Calculated properties

compound & space group & case & functional & remark & highest zone-center phonon frequency [cm⁻¹] & experiment \\
\hline
MoFe3Si2 (molybdenum iron silicide) & P4/mmm & +1.6% strain along [001], no Poisson relaxation & HSE06 & without LO-TO splitting & 461 & - \\
SiGe & P63mc & +1% biaxial strain in the (10-10) plane & Tersoff (force field) & without LO-TO splitting & 443 & Si0.5Ge0.5 (diamond-type random alloy, Fd-3m): highest zone-centre phonon 490 cm⁻¹ (film, 300 K, Raman scattering) \\
Na2PbGeSe4 & Cm & under biaxial strain of +1.5% in the (010) plane & SevenNet-l3i5 (machine-learned potential) & without LO-TO splitting & 255 & - \\
C49 TiSi2 & Cmcm & +4.5% uniaxial strain along [001], other dimensions held & PBEsol & without LO-TO splitting & 419 & - \\
Al5N2P2As & Imm2 & - & MACE-MPA-0 (machine-learned potential) & doubtful: it relaxed to a cell whose proportions differ from the given one's by over 8%; without LO-TO splitting & 550 & - \\
Hg4MgSeTe4 & R3m & - & N12 & without LO-TO splitting & 239 & - \\
Al3B2As5 & R3m & at the lattice parameters of Ga3B2As5 & PBEsol & without LO-TO splitting & 662 & - \\
GaAlSb2S6 & R3m & - & rVV10 & without LO-TO splitting & 363 & - \\
CrO (chromium oxide) & P42/mmc & - & r2SCAN & not the ground state; without LO-TO splitting & 661 & - \\
W3Mo5 & P4/mmm & - & r2SCAN & without LO-TO splitting & 260 & - \\
CuAl2-type FeGe2 & - & under an applied pressure of 9 GPa & PBEsol & without LO-TO splitting & 345 & - \\
In5As4Sb & Imm2 & - & PBEsol & without LO-TO splitting & 218 & - \\